{"formula": "(11-20) CaGa₂GeTe surface", "sg": "P6₃mc", "case": "6.4 Å film", "xc": "PBE", "mean nearest-neighbor separation [Å]": 2.668, "z_max − z_min of the slab's atomic positions [Å]": 4.778, "shortest interatomic contact [Å]": 2.392}
{"formula": "Au₂BaO₄Pb", "sg": "C2/m", "xc": "PBE", "E_form [eV atom⁻¹]": -1.05}
{"formula": "(001) alpha-zirconium monosilicide surface", "sg": "Pnma", "case": "10.6 Å film", "xc": "LDA (VWN)", "DOS near EF (about ±0.2 eV) [states/eV per atom]": 0.715}
{"formula": "HfS₈Sn₃", "sg": "P-3m1", "case": "2D sheet, 3 layers", "xc": "rVV10", "calculated bandgap energy [eV]": 0.64}
{"formula": "NbPdS₆Ta", "sg": "Cm", "case": "2D sheet, 1 layer", "xc": "LDA", "E_vac − EF [eV]": 5.81}
{"formula": "BaSrTe₆Ti₂", "sg": "P-6m2", "xc": "PBE", "E_form [eV atom⁻¹]": -1.00}
{"formula": "BGaNSb", "sg": "P3m1", "xc": "vdW-DF-cx", "DOS near EF (about ±0.2 eV) [states/eV per atom]": 0.128}
{"formula": "(111) nickel surface", "sg": "Fm-3m", "case": "16.3 Å film", "xc": "PBE", "DOS near EF (about ±0.2 eV) [states/eV per atom]": 1.726, "electron spin polarization in an energy window around EF [%]": -79.69, "largest on-site spin moment [μ_B]": 0.732}
{"formula": "iron monoaluminide", "case": "slab cut parallel to the (110) plane, about 8 Å thick, with Ti for the outermost Al", "xc": "PBEsol", "DOS near EF (about ±0.2 eV) [states/eV per atom]": 1.044, "electron spin polarization in an energy window around EF [%]": -18.44, "largest on-site spin moment [μ_B]": 1.225}
{"formula": "zinc-blende InSb", "sg": "F-43m", "case": "(110) surface, 9.4 Å film", "xc": "PBEsol", "IP [eV]": 4.52, "measured": "ionisation energy = 4.77 eV (single crystal, (110) face, 300 K, p-type, 5e14 cm-3, photoelectric emission)"}
{"formula": "(10-11) CaMg₂Sb₂ surface", "sg": "P-3m1", "case": "7.1 Å film", "xc": "PBEsol", "IP [eV]": 4.90}
{"formula": "Hf3CN2", "sg": "P-3m1", "case": "P substituting for C, 1 in 4", "xc": "vdW-DF-C09", "DOS near EF (about ±0.4 eV) [states/eV per atom]": 0.291}
{"formula": "GeSb2Se4", "sg": "R3m", "case": "sheet, 1 layer", "xc": "rev-vdW-DF2", "remark": "doubtful", "electron affinity [eV]": 5.76}
{"formula": "Al₂InN₆Sc₃", "sg": "Cm", "xc": "r2SCAN", "calculated bandgap energy [eV]": 1.53}
{"formula": "(100) AsCuPY surface", "sg": "P4/nmm", "case": "3.8 Å film", "xc": "r2SCAN", "E_vac − EF [eV]": 4.35}
{"formula": "B1 lithium chloride", "xc": "PBEsol", "average volume per atom [A^3/atom]": 16.2, "measured": "volume = 17.00 Å³/atom (diffraction)"}